Computed values

| Formula | Symmetry | Case | Method | Remark | Result | measured |
|---|---|---|---|---|---|---|
| PdS₂ | P3̄m1 | - | PBE+D3(BJ) | - | density of states within about 0.2 eV of the Fermi level 0.328 states/eV per atom; energy relative to the Pbca structure 57.24 meV/atom | - |
| ordered Mg₀.₂Cd₀.₈O | R3m | - | SevenNet-l3i5+D3(BJ) (machine-learned potential) | - | formation energy -1.31 eV per atom | - |
| SrCaTi₂O₆ | P4mm | +3.6% biaxial strain in the (001) plane | rigid-ion Morse (force field) | doubtful | energy relative to the unstrained cell 23.93 meV/atom; mean in-plane stress, positive in tension 8.540 GPa | - |
| LaPb₂NbO₆ | Amm2 | +1.5% biaxial strain in the (001) plane | PBE | - | energy relative to the unstrained cell 2.714 meV/atom; mean in-plane stress, positive in tension 1.626 GPa | - |
| Sr₂HfTiO₆ | P4/mmm | at 5 GPa | PBEsol | doubtful | hole mass (harmonic mean over directions) 1.241 m_e | - |
| trigonal Mg₃Bi₂ | - | - | optB86b-vdW | without LO-TO splitting | highest zone-center phonon 230 cm⁻¹ | - |
| ordered GeS₀.₂₅Te₀.₇₅ | Pm | +2% uniaxial strain along [001], other dimensions held | rev-vdW-DF2 | - | energy relative to the unstrained cell 2.691 meV/atom; uniaxial stress, positive in tension 1.617 GPa | - |
| Se | P3₁21 | -0.75% biaxial strain in the (0001) plane | SCAN | - | theoretical smallest direct gap 0.645 eV | unstrained Se (P3221): smallest direct gap 1.95 eV (at an unstated temperature) |
| In₂AlAs₃ | P3m1 | -3.6% uniaxial strain along [11-20] | B3LYP | - | theoretical band gap 1.12 eV | - |
| Y₂Sc₂AlInAs₆ | P2/m | - | MACE-MPA-0 (machine-learned potential) | - | bulk modulus 76 GPa | - |
| WSe₃ | P4/mbm | - | GFN1-xTB (tight binding) | doubtful: it relaxed to a cell whose proportions differ from the given one's by over 8% | volume 33.0 Å³ per atom | - |
| ordered In₀.₅Ga₁.₅O₃ | R3 | +2.4% uniaxial strain along [0001] | PBE | - | theoretical band gap 1.76 eV | In0.5Ga1.5O3 (alloy, monoclinic beta-Ga2O3 type (dominant), C2/m): band gap 4.55 eV (film) |